Computed values

Formula & Symmetry & System & observed & Functional & Remark & Result \\
\hline
SmK₃As₂S₈ & C2/c & - & - & B3LYP & - & lattice parameter a 10.684 Å; lattice parameter b 19.934 Å; c-axis lattice parameter 9.216 Å; unit cell parameter beta 118.04 degrees \\
Bi4O3(BO3)2 & P21/c & - & - & r2SCAN+D3 & - & ΔHf -1.8 eV atom⁻¹ \\
V₂CAs & P6₃/mmc & - & Debye temperature = 444 K (211 MAX phase, calorimetric) & SCAN & - & vL 7.62 km s⁻¹; speed of sound (shear) 4.38 km s⁻¹; TD 634 K \\
monoclinic NaSbS2 & C2/c & on the r2SCAN structure & band gap = 1.73 eV (monoclinic, powder, 300 K, UV-Vis diffuse reflectance) & LC-ωPBE & - & calculated band gap 5.8 eV \\
FeB-type PtY & - & - & - & vdW-DF3-opt2 & - & lattice parameter a 6.993 Å; lattice parameter b 4.495 Å; c-axis lattice parameter 5.544 Å \\
monoclinic KClO₃ & P2₁/m & - & a = 4.657, b = 5.591, c = 7.099 Å (single crystal, single-crystal X-ray diffraction, on the paper's own axes) & vdW-DF-cx & - & lattice parameter a 4.704 Å; lattice parameter b 5.609 Å; c-axis lattice parameter 7.010 Å; unit cell parameter beta 108.77 degrees \\
ZnEuGeS₄ & Fddd & - & - & PBE0 & - & net magnetization 0.5 μB per atom \\
InKS₂ & C2/c & - & - & LAK & - & lattice parameter a 11.158 Å; lattice parameter b 11.155 Å; c-axis lattice parameter 14.995 Å; unit cell parameter beta 100.79 degrees \\
Cd₆Yb & I23 & - & - & r2SCAN0 & - & ΔHf -0.2 eV atom⁻¹ \\
Ti₅Ge₃ & P6₃/mcm & - & volume = 16.06 Å³/atom (diffraction) & OFR2 & - & mean atomic volume 16 Å³ per atom \\
orthorhombic BaI₂ & Pnma & - & volume = 42.18 Å³/atom (diffraction) & PET-OMATPES (a learned potential that was trained on r2SCAN), at its own relaxed structure and not DFT's & - & mean atomic volume 43 Å³ per atom \\
manganosite (MnO) & - & - & zone-centre TO phonon = 262 cm⁻¹ (rocksalt, 298 K, IR reflectance) & revPBE & - & TO(Γ) frequency 161 cm-1 \\
ZrB₁₂ & Fm3̄m & - & C11 = 443 GPa (low-temperature measurement), C12 = 129 GPa (low-temperature measurement) & revPBE+D3 & - & shear modulus of a randomly oriented polycrystal 217 GPa; E (polycrystalline average) 503 GPa; ν_iso 0.157; C11 455 GPa; C12 139 GPa; C13 139 GPa \\
Pb₂VO₈Se₂Cl & P2₁ & r²SCAN-relaxed geometry & Pb2VO8Se2Cl (monoclinic): band gap = 2.41 eV & PBEsol-1/2 & - & calculated band gap 1.9 eV \\
PbO-type FeTe & - & - & ordered moment = 2.3 μB (for Fe, approximate) & PBEsol & - & site-resolved spin magnetic moment of Fe 1.92 Bohr magnetons \\
rock-salt EuSe & - & - & zone-centre LO phonon = 182 cm⁻¹ (face centered cubic) & revPBE+D3 & the same as without the splitting, since it is a metal in revPBE+D3 & highest Γ-point phonon frequency including LO-TO splitting 151 cm-1 \\
hcp Lu & - & - & a = 3.505, c = 5.553 Å (hexagonal) & PBE & - & lattice parameter a 3.507 Å; c-axis lattice parameter 5.461 Å \\
SrN₆ & Fddd & - & formation enthalpy = 7.193 kJ/mol (thermochemical measurement) & r2SCAN0 & - & ΔHf -0.1 eV atom⁻¹ \\
B2 RuZr & - & - & formation enthalpy = -137 kJ/mol (calorimetry) & revTPSS & - & ΔHf -0.6 eV atom⁻¹ \\
Fe2P-type Pd₂Ge & - & - & - & PBE & - & mean atomic volume 15 Å³ per atom \\
CuH & P6₃mc & - & - & r2SCAN & - & shear modulus of a randomly oriented polycrystal 36.6 GPa; E (polycrystalline average) 99.7 GPa; ν_iso 0.360; C11 167 GPa; C12 94.8 GPa; C13 94.4 GPa \\
iseite (Mo₃Mn₂O₈) & - & - & - & r2SCAN & - & ΔHf -2.1 eV atom⁻¹ \\
TaTl₃S₄ & I4̄3m & - & band gap = 2.6 eV & B3LYP & - & calculated band gap 3.6 eV \\
EuF2 & Fm-3m & - & - & r2SCAN+rVV10 & - & cohesive energy 5.52 eV atom⁻¹ \\
geikielite (MgTiO3) & R-3 & on the r2SCAN structure & - & r2SCAN with independent particles and HSE06's gap & - & ion-clamped dielectric constant 4.21 \\
NaSc(SeO3)2 & Pnma & - & - & r2SCAN+D4 & - & ΔHf -1.9 eV atom⁻¹ \\
L12 Pt₃Lu & Pm3̄m & - & a = 4.027 Å (diffraction) & optB88-vdW & - & lattice parameter a 4.085 Å \\
α-Ta5Si3 & I4/mcm & - & formation enthalpy = -335 kJ/mol (298 K) & B3LYP & - & ΔHf -0.5 eV atom⁻¹ \\
NbYSr₂O₆ & P2₁/c & crystal structure from r2SCAN with D4 dispersion & - & r2SCAN & of the electrons alone, at long wavelengths & refractive index 2.06; birefringence magnitude 0.0106 \\
orthorhombic PbCsBr₃ & - & - & - & B3LYP & - & ion-clamped dielectric constant 3.70 \\
post-perovskite PtCaO₃ & - & - & - & vdW-DF-cx & - & shear modulus of a randomly oriented polycrystal 76.1 GPa; E (polycrystalline average) 198 GPa; ν_iso 0.299; C11 354 GPa; C12 99.2 GPa; C13 68.8 GPa \\
rock-salt MgO & - & - & zone-centre LO phonon = 725 cm⁻¹ (295 K, from zero of dielectric function, infrared reflectivity fit) & RPBE & - & highest Γ-point phonon frequency including LO-TO splitting 662 cm-1; zone-center LO phonon frequency 662 cm-1 \\